DFT results

Within DFT-r2SCAN, Ca₂Ni₃IrSb₄ (P-4m2) is found to have a width of hyperbolic range of 0.00 eV and a mean interband ε2 from 800 to 2500 nm of 32. La₂Ag₅Zn₅ (Pmmm) was studied in DFT-r2SCAN, where its plasma frequency equals 4.52 eV, its rms Fermi velocity equals 5.53 ×10⁵ m/s, its resistivity times mean free path equals 14.4 ×10⁻¹⁶ Ω m², its lowest plasma frequency equals 4.23 eV, its highest plasma frequency equals 4.97 eV and its resistivity times mean free path along best axis equals 12.7 ×10⁻¹⁶ Ω m². Within r2SCAN+rVV10, CH3CsN2O (P212121) is found to have an electron mass (along c) of 0.57 m_e, an electron mass (along a) of 0.97 m_e and an electron mass (along b) of 1.1 m_e. Na4MgGe2Se6 (C2) was studied in DFT-r2SCAN, where its calculated least direct gap equals 2.36 eV. Experiment gives it a band gap of 2.53 eV. Within r2SCAN+rVV10, La₂S₃ (I-42d) is found to have a volume of 24.9 Å³/atom. Measurements on La2S3 (Pnma) find a volume of 25.78 Å³/atom (diffraction). Mg2Ir3Zn6 (C2/m) was studied in DFT-r2SCAN, where its mean Bader basin volume (Mg) equals 5.2 Å³, its mean Bader basin volume (Ir) equals 22.8 Å³ and its mean Bader basin volume (Zn) equals 13.0 Å³. Sc2Ru5GaSi2 (P4/mbm) was studied in DFT-r2SCAN, where its reflectance (450 nm) equals 48 %, its reflectance (550 nm) equals 45 %, its reflectance (633 nm) equals 44 % and its reflectance (650 nm) equals 43 %. Within DFT-r2SCAN, SrAg₂Au₃ (Cmcm) is found to have a states at Fermi level with spin-orbit coupling of 0.34 per eV per atom. NiIr (Pmmn) was studied in DFT-r2SCAN, where its shear modulus equals 124 GPa, its Young's modulus equals 323 GPa, its Poisson ratio equals 0.30, its density equals 16.5 g/cm³, its hydrostatic bulk modulus equals 274 GPa and its universal anisotropy index equals 0.44. Within DFT-r2SCAN, Pa₂TeS (R-3m) is found to have a magnetisation of 0.12 T and a spin polarisation at Fermi level of -1 %. La₃NiAl₂O₉ (P-3m1) was studied in r2SCAN+U, where its quadrupole coupling size (Al) equals 0.547 MHz and its highest NQR line (Al) equals 0.164 MHz. PtSbP (P2₁3) was studied in DFT-r2SCAN, where its bulk over shear modulus equals 1.56, its longitudinal sound speed equals 5.20 km/s, its transverse sound speed equals 3.06 km/s, its mean sound speed equals 3.39 km/s, its Debye temperature equals 377 K and its minimum lattice thermal conductivity equals 0.88 W/(m K).